First-principles data

C3Si2 (space group #160)
functional: PBE
remark: doubtful
density of states within about 0.2 eV of the Fermi level: 0.198 states/eV per atom

CuAlTe2 (space group I-42d), +2.4% uniaxial strain along [110]
functional: PBEsol
energy relative to the unstrained cell: 3.093 meV/atom
uniaxial stress, positive in tension: 1.522 GPa

CuIn5Se8 (space group #216)
functional: PBEsol
formation energy: -0.47 eV per atom

Cd8S5Se3 (space group #6), +1% uniaxial strain along [001]
functional: HSE06@PBE
computed band gap: 1.74 eV

rock-salt CdS (space group #225)
functional: PBE
shear modulus (Hill average): 33.74 GPa
Young's modulus (Hill average): 87.58 GPa
Poisson's ratio (Hill average): 0.298
longitudinal speed of sound in a polycrystal: 4.513 km/s
transverse speed of sound in a polycrystal: 2.421 km/s
elastic Debye temperature: 292.5 K
experimental value: CdS (P63mc): transverse speed of sound = 1.8 km/s (300 K), Debye temperature = 215 K (from elastic constants, low-temperature limit, T = 0); CdS (hexagonal, P63mc): shear modulus = 15 GPa (293 K, polycrystal average from single-crystal data), Young's modulus = 42 GPa (293 K, polycrystal average from single-crystal data), Poisson's ratio = 0.38 (polycrystal, 293 K); CdS (wurtzite, P63mc): longitudinal speed of sound = 4.24 km/s

O4ScTa (space group #14), -3.6% biaxial strain in the (001) plane
functional: PET-OMat-S (machine-learned potential)
volume: 11.6 Å³ per atom

HfN2Ti (space group #59)
functional: PBE
lattice constant a: 3.130 Å
lattice constant b: 4.420 Å
lattice constant c: 6.235 Å
density: 9.794 g/cm³
mean distance to the nearest neighbour: 2.171 Å
shortest distance from N to its first shell of neighbours: 2.138 Å

quartz (O2Si) (space group #154)
functional: GW (G0W0@PBE)
computed band gap: 8.83 eV
experimental value: optical gap = 8.5 eV (the onset of absorption, not the exciton's peak, at 80 K, by optical absorption, on a single crystal)

hexagonal MnFeP (space group P-62m)
functional: SCAN
net magnetic moment: 1.49 μB per atom

Cs2LiAsI6 (space group P4/mmm), +2% biaxial strain in the (001) plane
functional: PBEsol
density of states within about 0.2 eV of the Fermi level: 0.388 states/eV per atom
energy relative to the unstrained cell: 3.709 meV/atom
mean in-plane stress, positive in tension: 0.757 GPa

NbW3S8 (space group Pmm2), +2.4% uniaxial strain along [001]
functional: GFN1-xTB (tight binding)
density of states within about 0.4 eV of the Fermi level: 0.310 states/eV per atom
energy relative to the unstrained cell: 4.878 meV/atom
uniaxial stress, positive in tension: 3.687 GPa

C5GePb2Si4 (space group #156)
functional: rev-vdW-DF2
volume: 14.5 Å³ per atom